Simulation summary

According to DFT (r2SCAN), ordered Hf0.5Ti0.5NbO3N (P-1) has a ΔEf of -2.73 eV/atom. At the DFT (r2SCAN) level, Zn2CoO3 (Imm2) shows a compression modulus of 150 GPa. At the hybrid DFT (HSE06) level, PbSn2O6 (Pbcn) shows a calculated bandgap energy of 1.85 eV. According to Boltzmann equation in PET-OMat, on a structure that the potential relaxed and DFT didn't, MgCoCr4O8 (F-43m) (temperature: 300) (remark: without scattering by spins) has an average lattice thermal conductivity at 300 K from the Boltzmann transport equation with a machine-learned potential of 43.41 W/m·K, a lattice thermal conductivity along the most conductive direction at 300 K from the Boltzmann transport equation with a machine-learned potential of 43.41 W/m·K, a lattice contribution to the thermal conductivity at 300 K, minimized over direction (Boltzmann equation, ML interatomic potential) of 43.41 W/m·K, a lattice thermal conductivity anisotropy ratio κ_max/κ_min at 300 K (BTE, machine-learned potential) of 1.00, an orientation-averaged phonon thermal conductivity at 300 K excluding phonon-isotope scattering (BTE with MLIP force constants) of 43.84 W/m·K and a κ_lat (a axis, 300 K, MLIP-BTE) of 43.41 W/m·K. According to DFT (r2SCAN), the (11-24) surface plane of Ba2Sn (P63/mmc) has a VBM depth below vacuum of 2.53 eV. According to a learned potential, on a structure that the potential relaxed and DFT didn't, CsBiF3 (Pm-3m) has a V_MLIP (MLIP-relaxed geometry, not DFT-relaxed) of 22.54 A^3/atom, a formation energy from a machine-learning potential on its own relaxed structure without DFT relaxation of -2.194 eV/atom and a MLIP energy above competing phases (MLIP-relaxed structure, no DFT relaxation) of 295 meV/atom. At the DFT (r2SCAN) level, DyNi4In (F-43m) shows a rigidity modulus of 60 GPa and a Young's modulus E of 159 GPa. According to DFT (r2SCAN), Ag2HgSiTe4 (Pc) has a ΔEf of -0.14 eV/atom. At the hybrid DFT (HSE06) level, SnSe (Pbca) shows a calculated minimum direct energy gap of 1.55 eV and a calculated band gap with SOC of 1.41 eV. Measurements on SnSe (orthorhombic layered (GeS type), Pnma) find a band gap of 0.8 eV (single crystal, 300 K, optical reflectance). Measurements on SnSe (orthorhombic layered Pmcn, Pnma) find a smallest direct gap of 1.05 eV (300 K, polarised white-light reflection/transmission). According to derived from displacements and Berry phases for the dielectric response (r2SCAN+U), LaGdCuTiO6 (P-1) has an average frequency of the IR-active modes of 169 cm-1. According to Boltzmann equation in r2SCAN+rVV10, CdZn2As2 (I41/acd) (temperature: 300) has a mean fractional phonon linewidth ⟨Γ/ω⟩ at T = 300 K from vdW-corrected r²SCAN of 9.4 %. At the Meep, on r2SCAN with the gap of HSE06 level, NaLiYScSeS3 (R3m) (gap: HSE06, wavelength: 214, period: 100, width: 30, height: 150) shows an extinction ratio of the wire-grid polarizer at 214 nm of 40.6 dB and a transmittance of the wire-grid polarizer at 214 nm of 34 %. At the DFT (r2SCAN) level, CoPdH2 (C2/m) shows a theoretical density of 8.38 g/cm3, a formation energy ΔEcp relative to the most competing phases of 84 meV/atom, a cohesive energy of the solid of 3.34 eV/atom and a density of states at the Fermi level of 0.22 per eV per atom. According to DFT (r2SCAN), the (1 0 0) surface plane of L10-ordered MnGa has a surface energy of 1.51 J m⁻². According to r2SCANh, MgSb2 (I4122) has a calculated bandgap energy of 1.60 eV. At the DFT (r2SCAN) level, SnB12Cl12 (R3) shows a volume of 21.8 A^3/atom. At the DFT (r2SCAN) level, ordered Cd0.5Zn0.5P2 (Cc) shows a ΔEf of -0.21 eV/atom. According to r2SCAN+DMFT at 600 K with a fixed double counting, LiMnAu6 (Fm-3m) (double counting: fixed, bands: r2scan, kelvin: 600) (remark: with mostly assumed scattering) has a DMFT power factor in the paramagnetic state at 600 K of 25.8 μW/(cm K²) and an electronic thermal conductivity κe in the paramagnetic state at 600 K from DMFT of 30.5 W/m·K. According to rev-vdW-DF2, NaSbN2 (R3m) has a theoretical density of 5.51 g/cm3 and a formation energy ΔEcp relative to the most competing phases of 292 meV/atom. According to DFT (PBEsol), ScC (Pmmn) has a theoretical density of 3.88 g/cm3 and a density of states at the Fermi level of 0.38 per eV per atom. Experiment gives ScC (hexagonal) a density of 3.577 g/cm³ (X-ray). According to r2SCAN+rVV10, La5Sn3O (P63/mcm) has a volume of 28.9 A^3/atom. According to DFT (r2SCAN), YZrIn (P63/mmc) has a volume of 25.4 A^3/atom. At the DFT (r2SCAN) level, ordered CaYTe0.5Se1.5 (I4/mmm) shows a reflectance contrast between polarisations at 633 nm of 3 points, an imaginary part of the interband dielectric function averaged over 800–2500 nm of 0.6, a mean absorption cross section per unit volume of a small sphere in water at wavelengths from 700 to 1350 nm of 33.0 μm² per μm³ and a mean absorption cross section per unit volume of a small sphere in water at wavelengths from 400 to 700 nm of 8.8 μm² per μm³. According to Boltzmann equation in PET-MAD, on a structure that the potential relaxed and DFT didn't, RbAgCaTe2 (Cmc21) (temperature: 300) has an average lattice thermal conductivity at 300 K from the Boltzmann transport equation with a machine-learned potential of 0.54 W/m·K, a lattice thermal conductivity along the most conductive direction at 300 K from the Boltzmann transport equation with a machine-learned potential of 0.69 W/m·K, a lattice contribution to the thermal conductivity at 300 K, minimized over direction (Boltzmann equation, ML interatomic potential) of 0.37 W/m·K, a lattice thermal conductivity anisotropy ratio κ_max/κ_min at 300 K (BTE, machine-learned potential) of 1.88, an orientation-averaged phonon thermal conductivity at 300 K excluding phonon-isotope scattering (BTE with MLIP force constants) of 0.54 W/m·K and a mean relative phonon linewidth at 300 K (BTE, machine-learning potential) of 6.28 %. According to DFT (r2SCAN), MgPtBi (F-43m) has a volume of 22.5 A^3/atom. According to DFT (r2SCAN), GaTiTaO6 (P42nm) has a ΔEf of -2.88 eV/atom. At the hybrid DFT (HSE06) level, Cu2Hg2Cd2In2SnS9 (P1) shows a calculated bandgap energy of 1.24 eV. At the r2SCAN, for the best-conducting or the mean polarisation level, In8SnO8 (Fm-3m) (remark: above a zero of ε1 at 0.72 eV that is too damped to count) shows an energy of the first plasmon for the polarisation of highest conductivity or averaged over polarisations of 12.35 eV. At the DFT (r2SCAN) level, 21R hexagonal perovskite Ba7Ca2Mn5O20 shows a rigidity modulus of 48 GPa and a Young's modulus E of 124 GPa. At the DFT (r2SCAN) level, Ti3Nb2Al (P-3m1) (remark: the magnetic order is undecided) shows a largest atomic magnetic moment of 0.78 μ_B, a magnetisation μ0M of 0.00 T, an absolute spin polarisation at the Fermi level of 0.00 % and a min(E_non-FM) − EFM of -4 meV per magnetic atom. According to DFT (PBEsol), Zr3Be2Ge2 (Immm) has a ρ(300 K) of 20.3 μΩ cm. At the perturbation theory (r2SCAN) level, CsInSb4 (Pnma) (temperature: 300, bands: hse06, carriers: electrons, doping: 19) shows an ε∞ used in AMSET of 10.0.